Calculated properties

Mo3Te4 (No. 148) (-2% uniaxial strain along [0001]) was studied in DFT (r2SCAN), where its lattice parameter a equals 10.45 Å, its unit cell dimension c equals 11.67 Å, its density equals 7.203 g/cm^3, its avg. NN distance r_NN equals 2.714 Å, its shortest Te–neighbor distance in the first coordination shell equals 2.745 Å and its maximum first-shell Te–neighbour separation r_max equals 2.888 Å. Experiment gives unstrained Mo3Te4 (R-3) a = 10.2, c = 11.65 Å.
CaCoRuGe2 (No. 5) was studied in DFT-PBEsol (remark: doubtful: the average over energy may be far from the value at the Fermi level itself, and can even change the other way), where its mean density of states in a window of roughly ±0.4 eV centred on E_F equals 0.593 states/eV per atom.
Within DFT-PBEsol, CaZn5Se2Te4 (No. 156) is found to have a ΔE_f of -0.57 eV atom⁻¹.
C6H14N4O4Te2 (No. 2) (at 1 GPa) was studied in HSE06+D3(BJ), where its calculated VBM–CBM gap equals 2.44 eV.
Within GFN1-xTB (tight binding), Ge8SiC7 (No. 156) (+1.6% biaxial strain in the (0001) plane, other dimensions held) (remark: doubtful: it relaxed to a cell whose proportions differ from the given one's by over 8%) is found to have a mean density of states in a window of roughly ±0.4 eV centred on E_F of 0.257 states/eV per atom, an energy difference ΔE with respect to the unstrained lattice of 7.100 meV/atom and a half-trace of the in-plane stress tensor (compression negative) of 4.907 GPa.
C18H14O2S2 (P-1) (at 1 GPa) was studied in r²SCAN+D3(BJ) (remark: without LO-TO splitting), where its top zone-centre optical mode equals 3214 cm⁻¹.
Within GFN1-xTB (tight binding), Ga2Al2NAs3 (No. 156) is found to have a cell volume per atom of 20.1 Å^3/atom.
Within DFT (LDA), K2GeCl6 (No. 87) is found to have a calculated direct band gap of 1.801 eV.
CoRuNi2Cu8 (No. 139) was studied in optB88-vdW, where its mean density of states in a window of roughly ±0.4 eV centred on E_F equals 0.831 states/eV per atom, its degree of spin polarisation around E_F equals -12.15 % and its largest single-site spin moment (m_max) equals 1.585 Bohr magnetons.
Within MACE-MPA-0 (machine-learned potential), Co2FeNi6 (No. 12) is found to have a ΔE_f of -0.02 eV atom⁻¹.
1T-SnSe2 (No. 164) (-0.75% biaxial strain in the (10-10) plane) was studied in r²SCAN+rVV10, where its cell volume per atom equals 26.1 Å^3/atom. Experimentally, unstrained SnSe2 (P-3m1) has a volume of 25.73 Å³/atom (diffraction).
Within hybrid DFT (HSE06), Yb3Ag2HgGe3 (No. 44) (remark: doubtful: it includes the strain energy of another functional's geometry) is found to have a ΔE_f of -0.43 eV atom⁻¹.
Within PET-OMAD-S (machine-learned potential), K2ZrBr5Cl (No. 107) (remark: without LO-TO splitting) is found to have a top zone-centre optical mode of 304 cm⁻¹.
NaSrRhF6 (No. 149) was studied in PET-MAD-S 1.6 (machine-learned potential), where its lowest zone-center optical phonon frequency (negative if imaginary) equals 50.28 cm⁻¹.
Within DFT-PBEsol, Ni2Ge (P-62m) (-2% biaxial strain in the (0001) plane) is found to have a cell volume per atom of 11.6 Å^3/atom.
Within DFT-PBEsol, PtPdFe3 (I4mm) is found to have a cell volume per atom of 12.8 Å^3/atom.